According to rev-vdW-DF2, a free-standing 2D crystal of ordered Sn0.5Ge0.5Se0.5Te0.5 (P2_1/m, #11) (4L) has a CBM depth below vacuum of 4.21 eV. At the SevenNet-l3i5 (machine-learned potential) level, a neutral vacant Sb site (Va_Sb) (site 1 of 2) in Mg3Sb2P4 (P-43m, #215) (supercell size: 36 atoms, reference: pure elements) shows an E_form of -1.41 eV. According to r²SCAN, ordered TiGa0.25Al0.75 (Pmmm, #47) has a density of states within about 0.4 eV of the Fermi energy of 0.761 states/eV per atom. According to PBE+D3(BJ), a free-standing 2D crystal of ordered Ba0.75Sr0.25FI has a calculated bandgap of 4.26 eV. At the PET-MAD-S 1.6 (machine-learned potential) level, Ta2NbWO6 (Cm) shows a shear sound speed (polycrystalline) of 3.161 km/s and a Debye temperature (elastic) of 467.2 K. At the PW91 level, ScAlBr6 (R-3, #148) (remark: doubtful: it includes the strain energy of another functional's geometry) shows a ΔEf of -1.43 eV atom⁻¹. In experiments on NaNbO3 (Pbcm), the formation enthalpy is -1315.9 kJ/mol (298 K). At the SevenNet-l3i5 (machine-learned potential) level, N-phase NaNbO3 shows a ΔEf of -2.42 eV atom⁻¹. At the GGA-PBE level, half-Heusler ZrCoSb (F-43m) (remark: doubtful) shows an ε(0) of 28.0. Measurements on AlSb (zincblende, F-43m) find an electron affinity of 3.65 eV. According to WC, the (11-20) surface plane of wurtzite AlSb (P6_3mc, #186) (film 10.9 angstroms in thickness) has a CBM depth below vacuum of 3.76 eV. As measured, Fe3Sn (P63/mmc) has an ordered moment of 2.2 μB (for Fe, saturation magnetisation). According to GGA-PBEsol, Fe3Sn (Fm-3m, #225) has a density of states within about 0.2 eV of the Fermi energy of 0.846 states/eV per atom, a Fermi-surface average of vF of 3.336 10⁵ m/s, a spin polarization P close to the Fermi level of -33.00 % and a maximum spin magnetic moment on a single atom of 2.587 μB. At the GGA-PBE level, the (10-10) surface plane of TiMoC2 (R-3m, #166) (film 4.4 angstroms in thickness) shows a density of states within about 0.2 eV of the Fermi energy of 0.531 states/eV per atom. According to GGA-PBE, the (100) surface plane of MoGe2 (Pnma, #62) (film 12.6 angstroms in thickness) (remark: doubtful: it includes the strain energy of another functional's geometry) has a specific surface energy of 1.73 J/m2. According to GGA-PBE, a free-standing 2D crystal of Tl4H3F has a separation of the outermost nuclei along the surface normal of 3.106 Å, an a of 5.221 Å, a mean separation ⟨d⟩ between fluorine and its 5 closest neighbors of 2.643 Å and a mean separation ⟨d⟩ between hydrogen and its 5 closest neighbors of 2.622 Å. According to r²SCAN, Pt7PdGeSi7 (Pm, #6) has an a of 5.628 Å, a cell parameter along the b axis of 7.223 Å and a c-axis lattice parameter of 5.994 Å. According to r²SCAN, YbTlSSe (R3m) has a density of states within about 0.4 eV of the Fermi energy of 1.261 states/eV per atom. At the PET-OMat-S (machine-learned potential) level, SnGe2Si3N8 (Pm) shows a VRH shear modulus G of 61.08 GPa and a Hill Young's modulus EH of 163.0 GPa.